Calculated properties

Q: What does PBEsol give for monoclinic MoWCoNi2Si4 in C2 (C2-type order, 100% pairs of dissimilar atoms)?
A: The V/N is 13.8 A^3/atom.

Q: What does BEEF-vdW give for Ag3Cu3Ga2 in Pmmm?
A: The V/N is 15.7 A^3/atom.

Experimentally, C15H10O2 (P-1) at ambient pressure has a volume of 9.78 Å³/atom (296 K, diffraction).
Task: estimate the optB86b-vdW result for triclinic C15H10O2 in P-1 (pressure: 2 GPa).
Answer: V/N 8.3 A^3/atom

Task: estimate the r²SCAN result for tetragonal FeTi2Si2 in P4/mbm (remark: doubtful).
Answer: V/N 14.0 A^3/atom

Q: What does PBEsol give for monoclinic Li2CuSbS4 in Pc (-2% biaxial strain parallel to (001))?
A: The V/N is 20.4 A^3/atom.

Task: estimate the PBEsol result for monoclinic ordered Cd0.5Zn0.5Te in Pm.
Answer: V/N 30.9 A^3/atom

Q: What does r2SCAN+rVV10 give for tetragonal YCo2Si2 in I4/mmm (pressure: 10 GPa)?
A: The V/N is 13.6 A^3/atom.

Q: What does PET-OMAD-S (machine-learned potential) give for Pb2Zn3S5 in R3m (at 3 GPa)?
A: The V/N is 22.7 A^3/atom.

Q: What does PBEsol give for triclinic Zn3SnHg2S6 in P1 (uniaxial strain ∥ [100]: -1.2%)?
A: The V/N is 22.9 A^3/atom.

When unstrained C10H14MgN4O8 (P-1) is measured, the volume is 9.69 Å³/atom (293 K, diffraction).
Task: estimate the HSE06+D3 result for triclinic C10H14MgN4O8 in P-1 (+0.75% biaxial strain parallel to (001)).
Answer: V/N 9.3 A^3/atom

Q: What does GAM give for orthorhombic Hf5C4As in Immm?
A: The V/N is 13.8 A^3/atom.

In experiments on unstrained MoO2 (P42/mnm), the volume is 11.02 Å³/atom (diffraction).
Task: estimate the PBEsol result for rutile MoO2 (-1.5% biaxial strain parallel to (110)) (remark: doubtful).
Answer: V/N 11.1 A^3/atom

Task: estimate the r²SCAN result for tetragonal CoNi2Ga in P4/mmm (-3% biaxial strain parallel to (001)).
Answer: V/N 11.0 A^3/atom

Q: What does SOGGA give for tetragonal Hf5AgIn4 in P4/mmm?
A: The V/N is 20.2 A^3/atom.

Task: estimate the r²SCAN result for Ti2TaCu6 in P6/mmm (at 3 GPa).
Answer: V/N 13.0 A^3/atom

Q: What does r²SCAN give for monoclinic Pd5AuC2 in C2?
A: The V/N is 13.5 A^3/atom.